wurtzite-derived BeSiN₂ / DD-PBE0 / calculated VBM–CBM gap 7.11 eV
MgSr₂SbAs (space group Cmc2₁) / AK13 / ⟨ε_∞⟩ 6.886 / direction-averaged n(0) 2.624
MgNaSb (space group F-43m) / DFT (PBEsol) / volume 27.6 Å³ per atom; vs expt.: MgNaSb (P4/nmm): volume 27.57 Å³/atom (diffraction)
Cd₆S₅Se (space group Pmm2) / PET-MAD-S 1.6 (machine-learned potential) / B_0 59 GPa
Zr3TaC (space group Pm-3m) / HISS (remark: without LO-TO splitting) / highest optical phonon frequency at Γ 528 cm^-1
CsCl₂ (space group C2/m) / r2SCAN meta-GGA / lowest zone-centre optic mode frequency (negative when imaginary) 21.39 cm^-1
Li2RhSb (space group F-43m) / WC / volume 15.1 Å³ per atom
Zn₃CdTe₂Se₂ (space group Amm2) / DFT (PBEsol) / volume 26.5 Å³ per atom
YB₂C₂ (space group P4/mbm) / r2SCAN meta-GGA / density 4.378 g cm⁻³ / avg. NN distance r_NN 1.752 Å / unit-cell parameter a 5.333 Å / c 3.589 Å / average of the 16 shortest interatomic distances from the Y site 2.713 Å; vs expt.: a = 5.351, c = 3.561 Å (powder X-ray diffraction)
AlKSbH (space group R3m), biaxially strained by +2% in the (0001) plane / vdW-DF3-opt1 / volume 26.0 Å³ per atom
SnCs₂ClBr₅ (space group I4mm) / PET-OMAD-S+D3(BJ) (machine-learned potential) / B_0 17 GPa
ordered Ga₀.₆Al₀.₄N (space group R3m) / DFT (PBEsol) / lowest zone-centre optic mode frequency (negative when imaginary) 90.57 cm^-1 / isotropic average of the lattice thermal conductivity tensor at 300 K 119.7 W/m-K / 300 K lattice thermal conductivity (LTC) transverse to the c axis 140.8 W/m-K / direction-averaged lattice contribution to the thermal conductivity at 300 K with every element isotopically pure 131.0 W/m-K; vs expt.: Ga0.6Al0.4N (alloy, P63mc): thermal conductivity 25 W/(m K) (300 K, 0.7 um thick HVPE film on sapphire, 3-omega)
Al₂TeSe₄ (space group I4/m), under uniaxial strain of -2% in the [110] direction / DFT-LDA (remark: doubtful: the k-points may have missed a band edge, or a crossing of bands) / calculated E_g^dir 1.659 eV
PtS (space group P4₂/mmc) / GFN1-xTB (tight binding) (remark: doubtful: it relaxed to a cell whose proportions differ from the given one's by over 8%; without LO-TO splitting) / highest optical phonon frequency at Γ 370 cm^-1
MoW₂V₂Ta (space group Amm2) / DFT (PBEsol) / ΔH_f -0.07 eV per atom
InSn2 (space group Pnnm) / HSE06 hybrid DFT / density of states within about 0.2 eV of the Fermi energy 0.406 states/eV per atom